| Crystal | Space group | Case | Theory | Remark | Formation energy per atom [eV per atom] | measured |
|---|---|---|---|---|---|---|
| KLaH2 | P-3m1 | - | r2SCAN | - | -0.3 | - |
| Mg$_{2}$Bi | I4/mmm | - | r2SCAN | - | 0.0 | - |
| Cd$_{3}$Zn$_{3}$STe$_{5}$ | Cm | - | PBE | doubtful: it includes the strain energy of another functional's geometry | -0.5 | - |
| W2VS4Se2 | - | sheet | PBE | doubtful: it includes the strain energy of another functional's geometry | -0.7 | - |
| In$_{2}$Sb$_{2}$SeTe$_{5}$ | Cm | - | PBE+D3(BJ) | - | -0.2 | - |
| BaEu$_{3}$F$_{4}$Cl$_{4}$ | P4mm | - | PBE+U | - | -3.6 | - |
| WTaS$_{2}$Te$_{2}$ | Pm | - | r2SCAN+rVV10 | doubtful: it includes the strain energy of another functional's geometry | -0.6 | - |
| Cs$_{2}$K$_{3}$AgO$_{2}$Te | P$\bar{4}$m2 | - | r2SCAN | - | -1.1 | - |
| VRe$_{2}$Sn | Ama2 | - | PBE | - | 0.3 | - |
| Bi$_{3}$SbSeTe$_{5}$ | Cm | - | r2SCAN+rVV10 | doubtful: it includes the strain energy of another functional's geometry | -0.2 | - |
| TiSiO$_{4}$ | Cmmm | - | LDA | - | -3.2 | - |
| Heusler Ni$_{2}$MnSn | Fm$\bar{3}$m | - | WC | doubtful: it includes the strain energy of another functional's geometry | -0.2 | formation enthalpy -118.8 kJ/mol (298 K, direct reaction calorimetry) |
| IrPdSi$_{2}$ | P2$_{1}$/m | - | SevenNet-l3i5 (machine-learned potential) | - | -0.6 | - |
| HfZr3Se8 | P-4m2 | - | r2SCAN+rVV10 | - | -1.3 | - |
| MnFeCoPt | Pmm2 | - | RPBE | doubtful: it includes the strain energy of another functional's geometry | -0.1 | - |
| Hf$_{2}$Zr$_{3}$SiCN$_{3}$ | Imm2 | - | PBEsol | - | -1.3 | - |